Q: What does r²SCAN+rVV10 give for rock-salt ZrP?
A: The volume is 18.4 Å^3/atom.
Measurements on ZrP (Fm-3m) find a volume of 18.30 Å³/atom (diffraction).

Q: What does r²SCAN+rVV10 give for AuTlO2 (#166)?
A: The bulk modulus K is 116 GPa.

Task: estimate the r²SCAN+rVV10 result for Ge4SbTe5 (#71).
Answer: volume 27.0 Å^3/atom

Task: estimate the r²SCAN result for SrMgNi2 (Pmma).
Answer: shear modulus 27 GPa and modulus of elasticity 68 GPa

Task: estimate the r²SCAN result for VK3Se4 (#121).
Answer: formation energy from the elements -1.13 eV per atom

Task: estimate the r²SCAN result for Pd8Fe3 (#139).
Answer: shear modulus 64 GPa and modulus of elasticity 171 GPa

Task: estimate the r²SCAN result for a BeRu3V2(11-21) slab (#164).
Answer: WF 4.05 eV

Task: estimate the HSE result for Ge3TeSe2 (#36).
Answer: calculated minimum vertical gap between the valence and conduction bands 0.35 eV and bandgap calculated with spin–orbit coupling (SOC) 0.00 eV

Q: What does r²SCAN give for Ni2LaGe2 (#139)?
A: The formation energy from the elements is -0.70 eV per atom.

Task: estimate the r²SCAN result for Hg2Mg7 (#164).
Answer: net magnetization 0.00 μ_B/atom

Q: What does the study of a molecule's splitting in DFT (r²SCAN, on a path from the gas that only a learned potential relaxed) give for a ZnIr3La6(20-1) slab (#11) (remark: on (20−1))?
A: The energy barrier for dissociating gaseous H2 on the surface (r²SCAN) is 0 eV.

Q: What does HSE give for NbNiLiO4 (#95)?
A: The calculated energy band gap is 4.69 eV.

Q: What does r²SCAN give for an AuSbS(100) slab (#62)?
A: The γ_surf is 0.14 J/m².

Task: estimate the the study of a defect (r²SCAN, against HSE06's band edges) result for a Ge substitutional on N in cation-ordered wurtzite WZn3N4.
Answer: E_form (mid-gap Fermi level, growth conditions favoring the defect) 3.82 eV and defect formation energy at mid-gap on the lowest-energy site under the most favorable growth conditions 3.82 eV

Q: What does r²SCAN give for SrTa2Nb2O6 (P4/mmm)?
A: The formation energy from the elements is -2.66 eV per atom.

Q: What does a learned potential, in random cells that it relaxed and DFT didn't give for BeHgTe2 (#122) (pair: Be Hg)?
A: The E_ord (MLIP energies, cells relaxed with the MLIP and not DFT) is 35 meV atom⁻¹.

Q: What does HSE give for Sr6Cu3N5 (P42mc)?
A: The calculated energy band gap is 1.48 eV.

Task: estimate the a fit to the RPA's screening (on r²SCAN's bands) result for pyrochlore Hf2Y2O7 (#227).
Answer: screening parameter 1.44 Å⁻¹

Q: What does r²SCAN give for monoclinic W18O49?
A: The bulk modulus K is 213 GPa.

Q: What does r²SCANh give for Sn7Be8TiAs12P4 (#1)?
A: The net magnetization is 0.00 μ_B/atom.

Task: estimate the r²SCAN+rVV10 result for NaBiO2 (C2/c).
Answer: D_calc 7.28 g/cm³, E_compound − E_competing phases -34 meV atom⁻¹ and cohesive energy (E_coh) 3.85 eV per atom

Task: estimate the r²SCAN+rVV10 result for a chalcopyrite AlAgS2(110) slab (#122).
Answer: γ_surf 0.70 J/m²

Q: What does r²SCANh give for SnCa6O8 (#225)?
A: The calculated minimum vertical gap between the valence and conduction bands is 4.76 eV, the D_calc is 3.77 g/cm³ and the E_compound − E_competing phases is 13 meV atom⁻¹.

Task: estimate the r²SCAN result for NiNb (#166).
Answer: volume 14.0 Å^3/atom